[PET-MAD-S 1.6 (machine-learned potential)] Al7AsSb6 (R3m): elastic constant C44 = 25.12 GPa, ν_VRH = 0.274, Vickers hardness (empirical model) = 4.240 GPa, aggregate compressional wave velocity V_P = 4.676 km s⁻¹, v_t (polycrystal) = 2.608 km s⁻¹, Debye temperature from elastic constants = 282.8 K
[DFT (r2SCAN)] ZnAg2SiS4 (Pc), +3% (010) biaxial strain: strain energy per atom = 10.90 meV per atom, mean in-plane stress σ_∥ (positive = tensile) = 2.752 GPa
[mBEEF] Ir7Fe (Fm-3m) (remark: not the ground state): near-E_F spin polarization = 2.85 %, max. atomic spin moment m_s = 3.415 μB
[DFT (LDA)] Ta6C3N (R3): density of electronic states g(E) within roughly 0.2 eV on either side of the Fermi level = 0.473 states/eV per atom
[r2SCAN+SOC] Al6Ga3ZrHf2 (Fmmm), (001) biaxial strain, ε_∥ = +1.6%, ε_⊥ = 0: computed bandgap = 0.0 eV
[DFT-PBEsol] Al2InP2As (I-4m2) (remark: doubtful): electron effective mass = 0.33 m_e
[hybrid DFT (HSE06)] Sr2PbO4 (Pbam): average volume per atom = 16 Å^3/atom [measured: volume 15.47 Å³/atom (diffraction)]
[r2SCAN+rVV10] CdGeTeO6 (P312): computed lowest direct bandgap = 3.155 eV